DFT results

According to MS2, RhCu4 [I4/m, No. 87] (remark: doubtful: the average over energy may be far from the value at the Fermi level itself, and can even change the other way) has a mean density of states in a window of roughly ±0.4 eV centred on EF of 0.650 states/eV per atom.
According to DFT (PBEsol), NbWFe2Co8 [P-4m2, No. 115] (2 + 2 superlattice) has a V/N of 11 Å³ per atom.
At the BLYP level, LaCoSiP [P4/nmm, No. 129] shows a mean density of states in a window of roughly ±0.4 eV centred on EF of 0.548 states/eV per atom, a spin polarization near the Fermi level of 12.17 % and a highest spin moment of any atom of 0.379 μ_B.
According to DFT-LDA, 3R-NbS2 [R3m] has a mean density of states in a window of roughly ±0.4 eV centred on EF of 0.726 states/eV per atom.
At the r2SCAN meta-GGA level, V5Cu [P4/mmm] shows an E_f of 0.1 eV per atom.
According to r2SCAN meta-GGA, Ge2AsP [Aem2] (2 + 2 superlattice) has a density of 5.451 g/cc, a nearest-neighbor distance averaged over all atoms of 2.437 angstrom, a lattice parameter along the a axis of 10.14 angstrom, a cell parameter along the b axis of 5.164 angstrom, a lattice parameter c of 5.844 angstrom and a mean bond length at the P site for 5-fold coordination of 2.537 angstrom.
At the r2SCAN meta-GGA level, VCr2 [Fd-3m, No. 227] shows a reflectance R at λ = 589 nm of 66.79 % and an extinction coefficient at 193 nm of 2.437.
At the DFT-LDA level, ordered Sr0.5Ca0.5IrO3 [C2/m, No. 12] (2 + 2 superlattice) (remark: doubtful: it includes the strain energy of another functional's geometry) shows an E_f of -2.1 eV per atom.
According to HSE06 hybrid DFT, Cr3Mo3Ge2 [R-3, No. 148] (2 + 2 superlattice) has a mean density of states in a window of roughly ±0.4 eV centred on EF of 0.477 states/eV per atom.
At the HSE06 hybrid DFT level, ordered CaZn0.5Cd0.5P [Cm, No. 8] (1 + 1 superlattice) shows a density of 3.866 g/cc, a nearest-neighbor distance averaged over all atoms of 2.684 angstrom, a lattice parameter along the a axis of 9.960 angstrom, a cell parameter along the b axis of 4.132 angstrom, a lattice parameter c of 6.806 angstrom and a conventional unit-cell parameter β of 101.2 °.
At the HSE06 hybrid DFT level, ordered Mg0.5Zn0.5S [P3m1, No. 156] (1 + 1 superlattice) shows a bulk modulus B of 66 GPa.
At the r2SCAN meta-GGA level, ordered K0.5Na0.5CdSb [P-3m1, No. 164] shows a V/N of 30 Å³ per atom.
At the DFT-LDA level, Fe3Ir4Cu [P4/mmm, No. 123] (remark: not the ground state; doubtful: it includes the strain energy of another functional's geometry) shows an E_f of 0.0 eV per atom.
According to DFT (PBEsol), CuNi [P-6m2, No. 187] (1 + 1 superlattice) has a mean density of states in a window of roughly ±0.4 eV centred on EF of 1.197 states/eV per atom.
At the SevenNet-l3i5 (machine-learned potential) level, BaAuP [I-4m2] shows an E_f of -0.9 eV per atom.
At the rev-vdW-DF2 level, GeSe2 [P42/nmc] shows an E_f of -0.2 eV per atom. Measurements on GeSe2 (phase not stated) find a formation enthalpy of -93.2 kJ/mol (single crystal, 298.15 K, mean of two discrepant calorimetric methods, uncertainty 12 kJ/mol, fluorine combustion).
At the r2SCAN meta-GGA level, AgNi [Cmmm] shows a mean density of states in a window of roughly ±0.4 eV centred on EF of 0.829 states/eV per atom, a spin polarization near the Fermi level of -60.98 % and a highest spin moment of any atom of 0.673 μ_B.
According to DFT-LDA, Zr3GaN [Cmcm] has a mean density of states in a window of roughly ±0.4 eV centred on EF of 0.624 states/eV per atom.
At the EV93 level, Al2SbAs [Cmmm] (3 + 3 superlattice) shows an optical transition energy (median) of 4.112 eV.
According to DFT (PBEsol), Ni2MnFe [Pmmm] (3 + 3 superlattice) (remark: doubtful) has a bulk modulus B of 178 GPa.
At the vdW-DF-C09 level, KBaSb [P6_3/mmc, No. 194] shows an elastic modulus C33 of 56.18 GPa, an elastic modulus C44 of 17.04 GPa, a VRH Poisson's ratio of 0.258, a speed of sound (longitudinal, polycrystalline) of 3.300 km/s, a transverse elastic wave velocity in the polycrystal of 1.886 km/s and a Debye temperature from elastic constants of 186.7 K.
At the DFT (PBEsol) level, scheelite-type BaMoO4 [I41/a] shows a V/N of 16 Å³ per atom. In experiments on BaMoO4 (I41/a), the volume is 16.67 Å³/atom (298 K, diffraction).
At the HSE06 hybrid DFT level, a sheet of Mn2Ga2Se5 (two layers, parallel, Se over a deeper Se) (remark: doubtful) shows an EA of 4.1 eV.
At the HSE06 hybrid DFT level, BaSi2 [P6/mmm, No. 191] shows a V/N of 25 Å³ per atom. Experimentally, BaSi2 (P6/mmm) has a volume of 26.87 Å³/atom (diffraction).